K3NaCl4 (potassium sodium chloride) in Pm-3m, #221
functional: DFT-PBEsol
crystallographic density D_x: 2.057 g cm⁻³
average distance from each atom to its closest neighbor: 3.054 Å
unit-cell edge length a: 6.107 Å
average distance d_avg from Na to the 6 nearest atoms: 3.054 Å
average distance d_avg from K to the 6 nearest atoms: 3.054 Å

rock salt NZr, +1% [110] uniaxial strain
functional: DFT-PBEsol
crystallographic density D_x: 7.379 g cm⁻³
average distance from each atom to its closest neighbor: 2.274 Å
minimum first-shell distance around N: 2.274 Å
distance from nitrogen to the furthest atom in its first coordination sphere: 2.282 Å
average transverse strain: -0.296 %
experiment: unstrained NZr (Fm-3m): density = 7.32 g/cm³ (theoretical density)

wurtzite CdS in P63mc
functional: DFT-PBEsol
crystallographic density D_x: 4.830 g cm⁻³
average distance from each atom to its closest neighbor: 2.525 Å
unit-cell edge length a: 4.131 Å
cell parameter along the c axis: 6.722 Å
closest interatomic contact involving cadmium: 2.525 Å
experiment: density = 4.82 g/cm³ (hexagonal, 298 K), a = 4.137, c = 6.716 Å (hexagonal)

delafossite CuInO2 in R-3m, #166
functional: DFT-PBEsol
crystallographic density D_x: 6.449 g cm⁻³
average distance from each atom to its closest neighbor: 1.911 Å
unit-cell edge length a: 3.296 Å
cell parameter along the c axis: 17.27 Å
average distance from the In site to its 6 nearest neighbors: 2.176 Å
experiment: a = 3.29, c = 17.39 Å (3-layer polytype, powder)

ScAg2Ga intermetallic in Fm-3m, #225
functional: DFT-PBEsol
crystallographic density D_x: 8.012 g cm⁻³
average distance from each atom to its closest neighbor: 2.812 Å
unit-cell edge length a: 6.494 Å
average distance from the Ga site to its 8 nearest neighbors: 2.812 Å

In3P2Sb in I-4m2, #119
functional: DFT-PBEsol
crystallographic density D_x: 5.175 g cm⁻³
average distance from each atom to its closest neighbor: 2.609 Å
unit-cell edge length a: 4.310 Å
cell parameter along the c axis: 18.24 Å
average distance from the Sb site to its 4 nearest neighbors: 2.767 Å

ScGa2InN4 (scandium gallium indium nitride) in Cmmm, #65
functional: DFT-r2SCAN
crystallographic density D_x: 6.755 g cm⁻³
average distance from each atom to its closest neighbor: 2.203 Å
unit-cell edge length a: 6.262 Å
lattice parameter b: 8.848 Å
cell parameter along the c axis: 3.152 Å
average distance from the In site to its 6 nearest neighbors: 2.241 Å

Cs2RbI3 (cesium rubidium iodide) in P-3m1, #164
functional: DFT-PBEsol
crystallographic density D_x: 4.546 g cm⁻³
average distance from each atom to its closest neighbor: 3.843 Å
unit-cell edge length a: 6.313 Å
cell parameter along the c axis: 7.747 Å
average distance d_avg from Cs to the 8 nearest atoms: 3.874 Å
average distance d_avg from Rb to the 8 nearest atoms: 3.857 Å

LiPd in P-6m2
functional: DFT-PBEsol
crystallographic density D_x: 6.971 g cm⁻³
average distance from each atom to its closest neighbor: 2.610 Å
unit-cell edge length a: 2.741 Å
cell parameter along the c axis: 4.150 Å
average distance from the Pd site to its 12 nearest neighbors: 2.675 Å
experiment: a = 2.767, c = 4.149 Å (diffraction)

K2MgF4 (potassium magnesium fluoride) in I4/mmm, #139
functional: DFT-PBEsol
crystallographic density D_x: 2.879 g cm⁻³
average distance from each atom to its closest neighbor: 2.168 Å
unit-cell edge length a: 3.965 Å
cell parameter along the c axis: 13.10 Å
average distance from the Mg site to its 6 nearest neighbors: 1.988 Å
experiment: density = 2.88 g/cm³ (pycnometry), a = 3.977, c = 13.16 Å (tetragonal)

BaMg2Sb2 (barium magnesium antimonide) in P-3m1, #164
functional: DFT-PBEsol
crystallographic density D_x: 4.507 g cm⁻³
average distance from each atom to its closest neighbor: 3.008 Å
unit-cell edge length a: 4.761 Å
cell parameter along the c axis: 8.059 Å
average distance from the Ba site to its 6 nearest neighbors: 3.479 Å
experiment: density = 4.47 g/cm³ (Al2CaSi2 type, X-ray density), a = 4.77, c = 8.1 Å (diffraction)

W4Ti intermetallic in R-3m, #166
functional: DFT-PBEsol
crystallographic density D_x: 16.72 g cm⁻³
average distance from each atom to its closest neighbor: 2.705 Å
unit-cell edge length a: 4.436 Å
cell parameter along the c axis: 13.69 Å
average distance from the Ti site to its 8 nearest neighbors: 2.739 Å